Simulation summary

Hf4AlC2Se (P-6m2) by rSCAN (remark: doubtful: it includes the strain energy of another functional's geometry) → energy of formation -1.07 eV/atom
CdIn2O4 (R3m, rhombohedral), lattice fixed to that of CdGa2O4 by DFT-HSE06 → mean distance to the nearest neighbour 2.024 Å, mean distance from the In site to its first shell of neighbours 2.056 Å
wolframite InTaO4, (001)-plane biaxial strain: -0.5% by DFT-HSE06 → lattice constant a 4.816 Å, lattice constant b 5.775 Å, lattice constant c 5.191 Å, density 8.280 g/cm³, mean distance to the nearest neighbour 1.960 Å, shortest distance from O to its first shell of neighbours 1.888 Å; vs expt.: InTaO4 (wolframite, P2/c): a = 4.826, b = 5.775, c = 5.155 Å (powder XRD, on the paper's own axes)
Fr3KBr4 (Cmmm, orthorhombic), uniaxial strain ε = +1.5% along [010] by rSCAN (remark: doubtful) → hole mass (harmonic mean over directions) 1.457 m_e